DFT results

gold selenide (Au$_3$Se$_2$) in #113 by DFT (PBEsol) -> lattice constant a 6.726 Å, lattice constant c 4.819 Å, density 11.41 g/cm³, mean distance to the nearest neighbour 2.581 Å
In5P2Sb3 in R3m, -0.75% biaxial strain in the (11-20) plane by DFT (PBEsol) -> lattice constant a 4.410 Å, lattice constant c 53.99 Å, density 5.449 g/cm³, mean distance to the nearest neighbour 2.660 Å, shortest distance from In to its first shell of neighbours 2.532 Å, longest distance from In to its first shell of neighbours 2.817 Å
Bi4 Cl1 O4 P1 in #12, biaxial ε$_∥$ = -3%, (001) plane by DFT (PBE) -> lattice constant a 12.23 Å, lattice constant b 3.768 Å, lattice constant c 8.325 Å, density 8.563 g/cm³, mean distance to the nearest neighbour 2.386 Å, shortest distance from Bi to its first shell of neighbours 2.219 Å
As1 Ga2 In3 P4 in #44 by DFT (PBEsol) -> lattice constant a 4.049 Å, lattice constant b 4.060 Å, lattice constant c 28.84 Å, density 4.782 g/cm³, mean distance to the nearest neighbour 2.456 Å
Mo2S2SeTe, sheet by DFT (PBE) -> lattice constant a 3.309 Å, lattice constant b 5.715 Å, mean distance to the nearest neighbour 2.493 Å, height between the outermost atoms 3.445 Å
CuCrHfSe4 in P2/m by DFT (PBEsol) -> lattice constant a 6.230 Å, lattice constant b 3.674 Å, lattice constant c 11.91 Å, density 7.428 g/cm³, mean distance to the nearest neighbour 2.533 Å, β of the conventional cell 90.24 °
ordered W$_{0.5}$Mo$_{0.5}$Se$_2$ in #51 by rev-vdW-DF2 -> lattice constant a 13.08 Å, lattice constant b 3.302 Å, lattice constant c 5.721 Å, density 8.004 g/cm³, mean distance to the nearest neighbour 2.539 Å
platinum nickel silicide (PtNiSi) in #194, under 7.5 GPa pressure by DFT (PBEsol) -> lattice constant a 3.946 Å, lattice constant c 5.356 Å, density 12.96 g/cm³, mean distance to the nearest neighbour 2.400 Å, shortest distance from Ni to its first shell of neighbours 2.279 Å, longest distance from Ni to its first shell of neighbours 2.279 Å
CoPd intermetallic in #65 by DFT (PBEsol) -> lattice constant a 5.245 Å, lattice constant b 10.51 Å, lattice constant c 3.673 Å, density 10.85 g/cm³, mean distance to the nearest neighbour 2.521 Å, shortest distance from Co to its first shell of neighbours 2.492 Å
niobium tungsten silicide (NbWSi$_4$) in #12, biaxial ε$_∥$ = -2%, (001) plane by r2SCAN meta-GGA -> lattice constant a 8.439 Å, lattice constant b 3.176 Å, lattice constant c 6.564 Å, density 7.902 g/cm³, mean distance to the nearest neighbour 2.607 Å, shortest distance from Si to its first shell of neighbours 2.602 Å
CuZn2GaS4 in I-42m by DFT (PBEsol) -> lattice constant a 5.324 Å, lattice constant c 10.59 Å, density 4.340 g/cm³, mean distance to the nearest neighbour 2.289 Å, shortest distance from Ga to its first shell of neighbours 2.290 Å, longest distance from Ga to its first shell of neighbours 2.290 Å; vs measured: a = 5.363, c = 10.587 Å (299 K, diffraction)
Cs4BiTaCl12 in R-3m, +0.5% biaxial strain in the (0001) plane by DFT (PBE) -> lattice constant a 7.811 Å, density 3.305 g/cm³, mean distance to the nearest neighbour 2.771 Å, shortest distance from Ta to its first shell of neighbours 2.375 Å, longest distance from Ta to its first shell of neighbours 2.375 Å, strain normal to the (0001) plane -0.403 %
BST50 (BaSrTi$_2$O$_6$) in #123, under uniaxial strain of +1% in the [001] direction by DFT (PBE) -> lattice constant a 3.978 Å, lattice constant c 8.052 Å, density 5.429 g/cm³, mean distance to the nearest neighbour 2.151 Å, shortest distance from Ba to its first shell of neighbours 2.813 Å, longest distance from Ba to its first shell of neighbours 2.880 Å
C1 Si5 in #119, under uniaxial strain of +1% in the [001] direction by r2SCAN meta-GGA -> lattice constant a 3.571 Å, lattice constant c 15.58 Å, density 2.548 g/cm³, mean distance to the nearest neighbour 2.171 Å, shortest distance from C to its first shell of neighbours 2.051 Å, longest distance from C to its first shell of neighbours 2.051 Å
Li4Nb3Mn3Te2O16 in Cm, -1.2% uniaxial strain along [010] by r2SCAN meta-GGA (remark: not the ground state) -> lattice constant a 11.01 Å, lattice constant b 5.955 Å, lattice constant c 10.49 Å, density 4.748 g/cm³, mean distance to the nearest neighbour 1.936 Å, shortest distance from Mn to its first shell of neighbours 2.060 Å
Bi4 Sb2 Te9 in #12 by PBE+D3(BJ) -> lattice constant a 22.60 Å, lattice constant b 4.346 Å, lattice constant c 11.25 Å, density 7.479 g/cm³, mean distance to the nearest neighbour 3.065 Å, β of the conventional cell 116.5 °
ordered In$_{0.625}$Ga$_{0.375}$Se in #156 by r²SCAN+D3(BJ) -> lattice constant a 3.916 Å, lattice constant c 33.23 Å, density 5.324 g/cm³, mean distance to the nearest neighbour 2.578 Å
Mo1 S2 Te2 W1 in #156, biaxial ε$_∥$ = +3%, (0001) plane by PBE+D3(BJ) -> lattice constant a 3.418 Å, lattice constant c 12.66 Å, density 7.764 g/cm³, mean distance to the nearest neighbour 2.540 Å, shortest distance from Te to its first shell of neighbours 2.726 Å, longest distance from Te to its first shell of neighbours 2.731 Å
TaWS2Se2, sheet, +1.6% uniaxial strain in its plane, at right angles to a shortest lattice vector by DFT (PBEsol) -> lattice constant a 3.283 Å, lattice constant b 5.795 Å, mean distance to the nearest neighbour 2.459 Å, height between the outermost atoms 3.420 Å, shortest distance from W to its first shell of neighbours 2.408 Å, longest distance from W to its first shell of neighbours 2.558 Å
Mn$_2$Fe$_2$CoNi$_3$ intermetallic in #99 by DFT (PBEsol) -> lattice constant a 2.432 Å, lattice constant c 14.13 Å, density 9.072 g/cm³, mean distance to the nearest neighbour 2.419 Å, shortest distance from Fe to its first shell of neighbours 2.432 Å, longest distance from Fe to its first shell of neighbours 2.497 Å
NaNbO3 in R3c, -1.5% uniaxial strain along [0001] by DFT (PBE) -> lattice constant a 5.559 Å, lattice constant c 13.69 Å, density 4.457 g/cm³, mean distance to the nearest neighbour 2.004 Å, shortest distance from O to its first shell of neighbours 1.894 Å, longest distance from O to its first shell of neighbours 1.894 Å; vs measured: unstrained NaNbO3 (R3c): a = 5.481, c = 13.685 Å (12 K, neutron powder diffraction); unstrained NaNbO3 (orthorhombic, Pbcm): density = 4.55 g/cm³
Al3 As1 P1 Sb1 in #156 by DFT-LDA -> lattice constant a 4.053 Å, lattice constant c 9.971 Å, density 3.613 g/cm³, mean distance to the nearest neighbour 2.436 Å
YHf2Ta in Pmm2, -2.4% biaxial strain in the (001) plane by DFT (PBE) -> lattice constant a 3.090 Å, lattice constant b 4.934 Å, lattice constant c 5.908 Å, density 11.56 g/cm³, mean distance to the nearest neighbour 3.020 Å, shortest distance from Y to its first shell of neighbours 3.090 Å
vanadium aluminum oxide (VAlO$_3$) in #161, treated as non-magnetic by DFT (PBE) -> lattice constant a 4.903 Å, lattice constant c 13.45 Å, density 4.479 g/cm³, mean distance to the nearest neighbour 1.898 Å
RuNiSi2 in P21, +1% biaxial strain in the (001) plane by DFT (PBEsol) -> lattice constant a 4.604 Å, lattice constant b 4.648 Å, lattice constant c 4.520 Å, density 7.413 g/cm³, mean distance to the nearest neighbour 2.368 Å, shortest distance from Ni to its first shell of neighbours 2.343 Å
lithium zinc boride (LiZn$_3$B) in #191, under 3 GPa pressure by DFT (PBE) -> lattice constant a 5.205 Å, lattice constant c 5.687 Å, density 5.323 g/cm³, mean distance to the nearest neighbour 2.312 Å, shortest distance from Li to its first shell of neighbours 2.844 Å, longest distance from Li to its first shell of neighbours 3.043 Å
Pb3Ge2Te5 in R-3m, +1% biaxial strain in the (10-10) plane by DFT (PBEsol) -> lattice constant a 4.367 Å, lattice constant c 54.99 Å, density 7.639 g/cm³, mean distance to the nearest neighbour 3.076 Å, shortest distance from Pb to its first shell of neighbours 3.203 Å, longest distance from Pb to its first shell of neighbours 3.226 Å
LaRu2P2 in I4/mmm by r2SCAN meta-GGA -> lattice constant a 4.026 Å, lattice constant c 10.96 Å, density 7.536 g/cm³, mean distance to the nearest neighbour 2.506 Å, shortest distance from Ru to its first shell of neighbours 2.317 Å, longest distance from Ru to its first shell of neighbours 2.317 Å; vs measured: a = 4.025, c = 10.662 Å (ThCr2Si2-type tetragonal, powder X-ray diffraction)
magnesium aluminum nitride (Mg$_3$Al$_2$N$_4$) in #15, biaxial ε$_∥$ = +1%, (100) plane by DFT (PBE) -> lattice constant a 9.883 Å, lattice constant b 7.334 Å, lattice constant c 5.537 Å, density 3.028 g/cm³, mean distance to the nearest neighbour 1.997 Å, shortest distance from Al to its first shell of neighbours 1.882 Å; vs measured: unstrained Mg3Al2N4 (hexagonal): density = 3.05 g/cm³
Li$_2$Sn$_5$ intermetallic in #127 by r2SCAN meta-GGA -> lattice constant a 10.23 Å, lattice constant c 3.131 Å, density 6.157 g/cm³, mean distance to the nearest neighbour 3.029 Å; vs measured: a = 10.274, c = 3.125 Å (diffraction)
Sr2AlNbO6 in P4/mmm by r2SCAN meta-GGA -> lattice constant a 3.932 Å, lattice constant c 7.792 Å, density 5.392 g/cm³, mean distance to the nearest neighbour 2.084 Å, shortest distance from O to its first shell of neighbours 1.941 Å, longest distance from O to its first shell of neighbours 1.966 Å
HfW2TiO8 in P2/m by r2SCAN meta-GGA -> lattice constant a 4.810 Å, lattice constant b 2.956 Å, lattice constant c 9.629 Å, density 8.761 g/cm³, mean distance to the nearest neighbour 1.988 Å, β of the conventional cell 91.41 °